Compound & Symmetry & Case & Method & Remark & Result & experiment \\
\hline
K$_3$NaFe$_2$O$_8$ & #164 & Co$_\text{Fe}$ center, substitution level 1/6 & PBEsol & doubtful & calculated largest gap near E$_F$ 0.755 eV & - \\
BaRuO4F & C2/m & - & vdW-DF & - & calculated largest gap near E$_F$ 1.635 eV; calculated gap between the highest occupied and lowest unoccupied levels 0.000 eV & - \\
ilmenite-type ZnGeO$_3$ & #148 & - & RS-DDH & - & calculated largest gap near E$_F$ 5.136 eV; calculated gap between the highest occupied and lowest unoccupied levels 5.136 eV & - \\
Ga$_2$Al$_3$N$_5$ & #44 & Cd$_\text{Al}$ center (site 2 of 2), substitution level 1/15 & r2SCAN+rVV10 & - & calculated largest gap near E$_F$ 2.852 eV; calculated gap between the highest occupied and lowest unoccupied levels 0.000 eV & Ga2Al3N5 (alloy, P63mc): band gap 5.0 eV (film, 10 K, band-edge photoluminescence peak) \\
Ag$_2$PbBr$_4$ & #12 & - & optB88-vdW & - & calculated largest gap near E$_F$ 2.288 eV; calculated gap between the highest occupied and lowest unoccupied levels 2.288 eV & - \\
YSeO$_3$F & #14 & H$_\text{O}$ center (3-fold site), substitution level 1/12 & GW (G0W0@r2SCAN) & - & calculated largest gap near E$_F$ 2.685 eV; calculated gap between the highest occupied and lowest unoccupied levels 2.685 eV & - \\
In$_3$AlP$_3$As & #25 & Ge$_\text{As}$ center, substitution level 1/4 & PBEsol & - & calculated largest gap near E$_F$ 0.491 eV; calculated gap between the highest occupied and lowest unoccupied levels 0.000 eV & - \\
In2Ga4P5As & R3 & Ge substituting for P (next to 4 Ga), 1 in 10 & HSE06 & - & calculated largest gap near E$_F$ 1.374 eV; calculated gap between the highest occupied and lowest unoccupied levels 0.000 eV & - \\